Simulation summary

Calculations on Cs2Rb2KCuSb2 (space group R-3m) (+2% biaxial strain in the (10-10) plane, other dimensions held) with GW (G0W0@r2SCAN) yield a calculated E_g^dir of 1.513 eV.

Experimentally, Bi (R-3m) at ambient pressure has a volume of 35.07 Å³/atom (78 K, diffraction). Calculations on Bi (space group Pnma) (pressure: 4 GPa) with DFT-PBEsol yield an average volume per atom of 30.4 Å^3/atom.

Calculations on Mn3Pd5 (space group P2/m) with MACE-MPA-0 (machine-learned potential) yield a ΔH_f of -0.27 eV atom⁻¹.

Calculations on intermetallic Co5CuAl4 (space group P4/mmm) with DFT-PBEsol yield a ΔH_f of -0.43 eV atom⁻¹.

In experiments on CaO (NaCl type, Fm-3m), the formation enthalpy is -635.5 kJ/mol. Calculations on CaO (space group Pm-3m) with SevenNet-0 (machine-learned potential) yield a ΔH_f of -2.51 eV atom⁻¹.

Calculations on AlGaS2Se (space group Cmc21) with mTASK (remark: doubtful) yield a conduction-band effective mass of 0.46 m0.

Calculations on MoH3F3 (space group R3m) (pressure: 4 GPa) with DFT (LDA) yield a direction-averaged hole mass m_h (harmonic mean) of 1.457 m0.

Calculations on MgHf3Ir2NiIn2 (space group Amm2) with hybrid DFT (HSE06) yield a calculated band gap of 0.00 eV.

With MACE-MPA-0 (machine-learned potential), we obtain for the zirconium niobium vanadium nitride ZrNbVN3 (space group Imm2) a lowest optical phonon frequency at Γ (imaginary shown as negative) of -81.62 cm⁻¹.

Calculations on intermetallic TiNi2Al5 (space group P2/m) with DFT (r2SCAN) yield a N(E) within ~0.2 eV of E_F of 0.549 states/eV per atom.

Calculations on the strontium hafnium sulfide SrHfS3 (space group I4/mcm) with DD-RSH-CAM yield a calculated band gap of 2.05 eV.

With hybrid DFT (HSE06), we obtain for BaAg2SiO3Se (space group Cmm2) (-2% biaxial strain in the (100) plane) a cell parameter a of 8.102 Å, a unit-cell parameter b of 9.174 Å, a cell length c of 7.706 Å, a density of 5.892 g/cm³, a nearest-neighbor distance averaged over all atoms of 2.035 Å and a shortest Ba nearest-neighbour distance of 2.675 Å.

Calculations on Hf5Ti3Ta6 (space group Pm) (on the lattice of Hf5Ti3Mo6) with hybrid DFT (HSE06) yield a calculated band gap of 0.00 eV.

In the lab, unstrained FeSi (P213) shows a band gap of 0.06 eV (electrical transport). Calculations on the iron silicide FeSi (space group P21/c) (uniaxially strained by -0.8% along [100]) with vdW-DF2 yield a calculated band gap of 0.00 eV.

Calculations on the lanthanum lead nitride La3PbN2 (space group I4/mmm) with PET-OMat-S (machine-learned potential) yield a lowest optical phonon frequency at Γ (imaginary shown as negative) of 61.00 cm⁻¹.

With r2SCANh, we obtain for Mg5ZnSTe5 (space group P3m1) a calculated band gap of 2.59 eV.

Calculations on the hafnium titanium tin sulfide Hf2Ti2SnS10 (space group C2/m) with r2SCAN+D3(BJ) yield a shortest Ti nearest-neighbour distance of 2.393 Å and a largest Ti–ligand distance in the first coordination shell of 2.517 Å.

Calculations on RbTlCu4Cl4I2 (space group Pm) with PET-MAD-S 1.6 (machine-learned potential) yield a bulk modulus B of 18 GPa.

With MS-PBEl, we obtain for Ru ((0001) biaxial strain, ε = -1.6%) a N(E) within ~0.2 eV of E_F of 0.727 states/eV per atom, a mean Fermi velocity ⟨v_F⟩ of 7.335 10⁵ m/s and an average of the two in-plane principal stresses (tension taken as positive) of -12.92 GPa.

With RPA@PBEsol, we obtain for MnCo (space group R-3m) (remark: not the ground state; doubtful: it includes the strain energy of another functional's geometry) a relative energy E_rel vs. the CsCl-type polymorph of 188.0 meV/atom.

With rVV10, we obtain for CTe2 (space group Pbcn) a direction-averaged hole mass m_h (harmonic mean) of 0.299 m0.

Calculations on Mg2TiSiN4 (space group Pmc21) with DFT (r2SCAN) yield an energy relative to the ordered Pmn21 structure of -12.89 meV/atom.

With GFN1-xTB (tight binding), we obtain for PtNb2S6 (space group C2/m) (at 4.5 GPa) an average volume per atom of 14.9 Å^3/atom.

Calculations on ZrMn2Zn3 (space group P4/mmm) with DFT-PBEsol yield an average volume per atom of 14.7 Å^3/atom.

With hybrid DFT (HSE06), we obtain for the zirconium titanium tantalum sulfide Zr2TiTaS8 (space group P-3m1) a N(E) within ~0.4 eV of E_F of 0.220 states/eV per atom.

With DFT (r2SCAN), we obtain for the cesium rubidium potassium phosphide Cs4RbKP2 (space group P-62m) a conduction-band effective mass of 0.21 m0.

With TM, we obtain for trirutile MgBi2O6 a ΔH_f of -1.40 eV atom⁻¹.

Calculations on C13H10N4Te5 (space group C2) with rVV10 yield an average volume per atom of 14.8 Å^3/atom.

With DFT (r2SCAN), we obtain for the cobalt iron arsenide CoFeAs (space group P4/nmm) a N(E) within ~0.2 eV of E_F of 0.711 states/eV per atom, an electron spin polarization in an energy window around E_F of -48.41 % and a maximum local spin moment of 2.670 Bohr magnetons.

Calculations on intermetallic LaHg2Al (space group Fm-3m) with DFT (LDA) yield an elastic stiffness c11 of 85.19 GPa, an elastic stiffness c12 of 69.50 GPa and an elastic stiffness c44 of -0.69 GPa.

Calculations on Cs2CuIrBr6 (space group Fm-3m) (on the lattice of Cs2CuIrCl6) with hybrid DFT (HSE06) yield a calculated band gap of 1.36 eV.

Calculations on Sn2H2Cl4 (space group P21/c) with r2SCAN+D3(BJ) yield a density of 3.137 g/cm³, a nearest-neighbor distance averaged over all atoms of 2.021 Å, a cell parameter a of 7.566 Å, a unit-cell parameter b of 6.233 Å, a cell length c of 8.937 Å and a β (conventional cell) of 106.7 deg.